[DFT-r2SCAN] (100) AuFe3N surface [Pm-3m, #221]: surface energy = 1.59 J/m2
[DFT-r2SCAN] Au3Ba3Zn2 [Cmcm, #63]: bulk modulus = 31 GPa
[a search for surface states (r2SCAN+rVV10)] AlIn2Sb3 [I-4m2, #119] (remark: may differ on a face or cut of like energy): calculated semilocal surface band gap = 0.68 eV
[DFT-HSE06] LaNbO4 [Cmc21]: calculated band gap = 4.42 eV; vs observed: LaNbO4 (monoclinic fergusonite, C2/c): band gap 4.35 eV (powder, UV-vis diffuse reflectance)
[r2SCAN with independent particles and HSE06's gap] n = 2 Ruddlesden–Popper O7Sr3Ti2, gap: HSE06, wavelength: 589, thickness: 500: spread of the onset of absorption between polarisations = 0.52 eV, absorption coefficient at 589 nm = 0.00 per μm, limiting solar efficiency of a film 500 nm thick = 0.2 %, electronic permittivity by independent particles = 4.47, Abbe number = 22.4; vs observed: electronic permittivity 4.7 (powder, infrared reflectivity fit)
[DFT-r2SCAN] CaO3 [Aea2, #41]: formation energy = -1.54 eV/atom
[r2SCAN+D4] YSe3 [Cmcm]: bulk modulus = 53 GPa
[r2SCAN+rVV10] MgGa2Te2Se2 [C2], (10-1) surface: surface energy = 0.57 J/m2
[DFT-HSE06] La16Mo7O44(SeO4) [Cm]: net magnetic moment = 0.00 μB/atom
[r2SCAN+U] Ag2BaO4 [I41/a, #88]: density = 6.55 g/cm³, energy above competing phases = -90 meV/atom
[r2SCAN+rVV10] GaSb32Sm16Zn7 [I-42m, #121]: volume = 26.8 Å³/atom
[the study of a defect (r2SCAN, against HSE06's band edges)] N3WY [C2/c, #15], Fe-on-Y substitution (Fe_Y): defect's formation energy in mid-gap, under the growth that favours it = 2.96 eV
[DFT-r2SCAN] (0001) O6Pd3PtRb2 surface [R-3m, #166]: ionization energy = 0.71 eV
[DFT-r2SCAN] Ba4GaO8Ta [Cmmm, #65]: formation energy = -2.98 eV/atom
[DFT-HSE06] AlCNSi [Pmn21, #31]: calculated least direct gap = 4.78 eV, density = 3.25 g/cm³, energy above competing phases = 49 meV/atom
[DFT-r2SCAN] C5Ta2Ti4 [C2/m, #12]: density = 8.09 g/cm³, energy above competing phases = -24 meV/atom, cohesive energy = 7.55 eV/atom, states at Fermi level = 0.32 per eV per atom